First-principles data

## AgSnCrSe3 in Cmcm
PET-OMat-S (machine-learned potential) results
average volume per atom: 24.3 A^3/atom

## monoclinic Cd2HgTe3 in Cc
DFT-PBEsol results
average volume per atom: 34.3 A^3/atom

## monoclinic Mg4AuCu2Al in C2/m
DFT-HSE06 results
average volume per atom: 17.1 A^3/atom

## tetragonal Pd2Au2Al in I4/mmm
DFT-PBEsol results
average volume per atom: 15.3 A^3/atom

## trigonal MgPbSnSe3 in P3m1
DFT-r2SCAN results
average volume per atom: 25.8 A^3/atom

## triclinic ordered YAl0.75Ga0.25O3 in P-1
DFT-HSE06 results
average volume per atom: 10.3 A^3/atom

## hexagonal CaYS2 in P63/mmc
r2SCAN+D3(BJ)-ATM results
average volume per atom: 21.8 A^3/atom

## trigonal In2Au2Sn in P-3m1
MACE-MPA-0 (machine-learned potential) results
average volume per atom: 24.7 A^3/atom

## rhombohedral NiPbF6 in R-3
SevenNet-0 (machine-learned potential) results
remark: doubtful: it relaxed to a cell whose proportions differ from the given one's by over 8%
average volume per atom: 15.7 A^3/atom
lab value: volume = 13.71 Å³/atom (diffraction)

## monoclinic Cs2ZnSnTe2Se2 in C2
DFT-HSE06 results
average volume per atom: 36.7 A^3/atom

## orthorhombic V5W3Sn in Imm2
PET-OMAD-S (machine-learned potential) results
average volume per atom: 14.7 A^3/atom

## Cu2GeO3 in Cc
DFT-PBEsol results
average volume per atom: 12.2 A^3/atom

## monoclinic Ba2AgIn2 in C2/m
PET-OMAD-S (machine-learned potential) results
average volume per atom: 31.4 A^3/atom

## monoclinic Ti2TlInSn2 in Pm
DFT-r2SCAN results
average volume per atom: 21.2 A^3/atom

## RbScGeCl6 in P312
DFT-PBEsol results
average volume per atom: 30.3 A^3/atom

## monoclinic HfZr2S3Se3 in Cm
rev-vdW-DF2 results
average volume per atom: 23.7 A^3/atom

## monoclinic Pd4Cu3In2 in C2/m
DFT-HSE06 results
average volume per atom: 15.1 A^3/atom

## orthorhombic Ca6Ir6AlGa2 in Immm
PET-OMat-S (machine-learned potential) results
average volume per atom: 20.8 A^3/atom

## Mg2Sc2Ti in Fmmm
DFT-PBEsol results
average volume per atom: 21.4 A^3/atom

## monoclinic KMgSbBr2Cl4 in C2
DFT-r2SCAN results
average volume per atom: 31.2 A^3/atom

## orthorhombic ordered BaSe0.25Te0.75 in Cmmm
DFT-r2SCAN results
average volume per atom: 42.2 A^3/atom

## hexagonal SrMgSi4 in P6/mmm
vdW-DF2 results
average volume per atom: 21.4 A^3/atom

## tetragonal FeGa4In in I4/mcm
vdW-DF2 results
average volume per atom: 21.1 A^3/atom

## triclinic Sb2SnTe3Se2 in P1
HSE06+D3 results
average volume per atom: 37.2 A^3/atom

## AlB2-type WB2
MACE-MPA-0 (machine-learned potential) results
average volume per atom: 8.8 A^3/atom
lab value: volume = 8.03 Å³/atom (diffraction)

## hexagonal InBiSb in P63/mmc
r2SCAN+rVV10 results
average volume per atom: 29.2 A^3/atom

## monoclinic La4Ir3RhAu2 in Cm
MACE-MPA-0 (machine-learned potential) results
average volume per atom: 23.7 A^3/atom

## trigonal Ca3Zn2Ga in P-3m1
DFT-PBEsol results
average volume per atom: 23.6 A^3/atom

## monoclinic Y4N2STe2 in C2/m
PET-MAD-S 1.6 (machine-learned potential) results
average volume per atom: 24.2 A^3/atom

## orthorhombic Ca3In3Sn2 in Cmcm
DFT-PBEsol results
average volume per atom: 27.7 A^3/atom

## Ta2Mo3CrN6 in C2/m
DFT-r2SCAN results
average volume per atom: 10.0 A^3/atom

## tetragonal V2MoSi2 in P4/mbm
DFT-HSE06 results
average volume per atom: 13.2 A^3/atom